DFT results

PBEsol predicts that CsCdP3O6 [R3] has a V/N of 17.3 Å³/atom. PET-OMat-S (machine-learned potential) predicts that NbSi7C8 [P3m1] has a V/N of 11.0 Å³/atom. PBE gives GaBAs2 [P-4m2] a V/N of 18.5 Å³/atom. PET-MAD-S 1.6 (machine-learned potential) gives Na6SbBi [P-6m2] a V/N of 29.9 Å³/atom. PBE+D3(BJ) gives Zn4S3Te [Cm] a V/N of 21.6 Å³/atom. PBEsol gives Al3As2Sb [P3m1] (-1.5% (11-20) biaxial strain) a V/N of 24.7 Å³/atom. PET-MAD-S 1.6 (machine-learned potential) predicts that Pt5InP [P4/mmm] (+1% (110) biaxial strain) has a V/N of 16.0 Å³/atom. EAM (force field) gives beta-NiAl (-2.4% axial strain in the [001] direction) a V/N of 11.3 Å³/atom. In experiments on unstrained NiAl (Pm-3m), the volume is 11.96 Å³/atom (diffraction). r²SCAN+rVV10 predicts that HgSe [P3221] has a V/N of 26.1 Å³/atom. As measured, HgSe (F-43m) has a volume of 28.15 Å³/atom (diffraction). PET-MAD-S 1.6+D3(BJ) (machine-learned potential) gives InAlP2 [P3m1] a V/N of 22.7 Å³/atom. MACE-MPA-0 (machine-learned potential) predicts that Ce2CoAgIn [Pmc21] (-2% (100) biaxial strain) has a V/N of 22.5 Å³/atom. GFN1-xTB (tight binding) predicts that Al4P2AsSb [Pmm2] (+2% uniaxial strain along [010]) has a V/N of 22.4 Å³/atom.